Calculated properties

compound & space group & system & functional & remark & result & measured \\
\hline
orthorhombic Mg₂OS & Pmmn & +1.6% (001) biaxial strain & DD-PBE0 & - & calculated energy gap 4.7 eV & - \\
MgMoN2 & P63/mmc & +1.6% uniaxial strain along [11-20] & PBEsol & - & elastic strain energy 3.549 meV atom⁻¹; uniaxial stress (+ tensile, − compressive) 7.746 GPa & - \\
orthorhombic PNS & I2₁2₁2₁ & - & MACE-MPA-0 (machine-learned potential) & - & ΔEf -0.1 eV/atom & - \\
In2Ga3P3Te3 & Pmm2 & - & MS0 & - & atomic volume 27 Å³/atom & - \\
rhombohedral antimony telluride & R3̄m & shear strain of +3.6% between the [112̄0] and [0001] directions & rVV10 & without LO-TO splitting & top zone-centre optical mode 156 cm⁻¹ & unstrained Sb2Te3 (R-3m): highest zone-centre phonon 166.4 cm⁻¹ (Raman) \\
cubic TiCu₂Ga & Fm3̄m & at the lattice parameters of TiCu₂Al & r2SCAN & - & electrical resistivity at 300 K 19 micro-ohm cm & - \\
hexagonal Zr₅CN₄ & P6̄m2 & at the lattice parameters of Nb₅CN₄ & rev-vdW-DF2 & - & electronic density of states near the Fermi level (within about 0.2 eV) 0.573 states/eV per atom & - \\
monoclinic InAl₃N₃As & Pm & - & r2SCAN+SOC & - & ΔEf -0.8 eV/atom & - \\
tetragonal MgBeZn₂O₄ & I4̄2m & - & PBEsol & - & calculated energy gap 2.2 eV & - \\
Mg3Sc4Al & P4/mmm & - & mBEEF & - & ΔEf -0.2 eV/atom & - \\
Sr2TlInBr5Cl & P1 & - & LDA & doubtful: it includes the strain energy of another functional's geometry & ΔEf -1.8 eV/atom & - \\
orthorhombic BeZn₂O₃ & Imm2 & - & PBEsol & - & ΔEf -1.9 eV/atom & - \\
tetragonal Rb₂CdBr₄ & I4/mmm & at the lattice parameters of Rb₂CrBr₄ & r2SCAN+rVV10 & - & calculated lowest direct bandgap 3.374 eV & - \\
monoclinic Ca₆SeTe₂S₃ & C2 & - & PBEsol & - & average high-frequency dielectric constant 5.956; direction-averaged n(0) 2.441 & - \\
tetragonal TiNbNi & I4mm & - & PBEsol & - & ρ0λ averaged over transport directions 9.817 10⁻¹⁶ Ω m²; product of resistivity and electron mean free path in the ab plane 9.768 10⁻¹⁶ Ω m²; ρλ along the c-axis 9.914 10⁻¹⁶ Ω m²; polycrystalline Poisson's ratio ν (Hill average) 0.387; speed of sound (longitudinal, polycrystalline) 5.604 km/s; S-wave velocity of the polycrystalline material 2.408 km/s & - \\
TiMo2Ru & Immm & on the lattice of TiV2Ru & SOGGA & - & electronic density of states near the Fermi level (within about 0.2 eV) 0.599 states/eV per atom; average band velocity magnitude at EF 6.115 10⁵ m/s & - \\
rhombohedral ordered MnS₀.₂Se₀.₆Te₀.₂ & R3m & - & r2SCAN+rVV10 & not the ground state & highest spin magnetic moment among all atomic sites 4.562 μ_B & - \\
orthorhombic ScIrGa₂ & Cmcm & at 3 gigapascals & r2SCAN & - & calculated energy gap 0.0 eV & - \\
orthorhombic ordered Ba₀.₅Sr₁.₅CoPdN & Fmmm & -0.5% (010) biaxial strain & r2SCAN+SOC & - & electronic density of states near the Fermi level (within about 0.2 eV) 0.399 states/eV per atom; elastic strain energy 0.685 meV atom⁻¹; mean biaxial stress (tension positive) -1.046 GPa & - \\
hexagonal chromium disilicide & - & at 10 gigapascals & r2SCAN & - & lowest ω_opt(Γ) (< 0 if imaginary) 215.2 cm⁻¹; directionally averaged lattice thermal conductivity κL at 300 K 35.64 W/mK; lattice thermal conductivity κ⊥ (normal to c) at 300 K 32.62 W/mK; lattice thermal conductivity parallel to c (300 K) 41.68 W/mK; average lattice thermal conductivity of the isotopically pure crystal at 300 K 38.24 W/mK & CrSi2 (P6222) at ambient pressure: thermal conductivity 6.28 W/(m K), thermal conductivity 10.5 W/(m K) (single crystal, in the basal plane, 300 K, less the electrons' part), thermal conductivity 14.5 W/(m K) (single crystal, along c, 300 K, less the electrons' part) \\
monoclinic LuInNb₂O₈ & Cm & - & HSE06 & without LO-TO splitting & top zone-centre optical mode 897 cm⁻¹ & - \\
ZrSnPtS6 & P3m1 & +2.25% shear strain between [1-100] and [0001] & GLLB-SC & - & calculated energy gap 1.4 eV & - \\
CsK2Cu3As2 & R-3m & at 8 GPa & r2SCAN & - & atomic volume 22 Å³/atom & - \\
LaPbO2Cl & P21/m & - & LDA & doubtful: it includes the strain energy of another functional's geometry & ΔEf -2.6 eV/atom & - \\
Ti3BC3 & P4/mmm & on the lattice of Sc3BC3 & PBEsol & - & electrical resistivity at 300 K 58 micro-ohm cm & - \\
orthorhombic Fe₂Pd₄CuPt & Cmmm & at 16 gigapascals & r2SCAN & - & calculated energy gap 0.0 eV & - \\
BaCu2O3 & Cmmm & - & r2SCAN & - & lattice parameter a 3.986 Å; b 11.52 Å; lattice parameter c 3.899 Å; density 5.794 g/cm³; nearest-neighbor distance averaged over all atoms 2.025 Å; avg. distance from Ba to its 8 NNs 2.792 Å & - \\
Ba4SeTe3 & Pmmm & - & PBEsol & doubtful & average electron effective mass 0.36 m_0 & - \\
Ta4Hf3NbC4 & P1 & - & PBEsol & - & ΔEf -0.6 eV/atom & - \\
trigonal Cd₂HgZn₃Te₆ & P3m1 & - & r2SCAN+SOC & - & average electron effective mass 0.07 m_0 & - \\
orthorhombic BeMg₂O₃ & Imm2 & - & PET-OMat-S (machine-learned potential) & - & VRH shear modulus G 63.32 GPa; Young's modulus (Voigt–Reuss–Hill average) 164.0 GPa; polycrystalline Poisson's ratio ν (Hill average) 0.295; speed of sound (longitudinal, polycrystalline) 8.782 km/s; S-wave velocity of the polycrystalline material 4.735 km/s; elastic-constant Debye temperature TD 722.1 K & - \\
rhombohedral Zr₂InN & R3m & - & r2SCAN & - & product of resistivity and electron mean free path in the ab plane 16.31 10⁻¹⁶ Ω m²; ρλ along the c-axis 22.92 10⁻¹⁶ Ω m² & - \\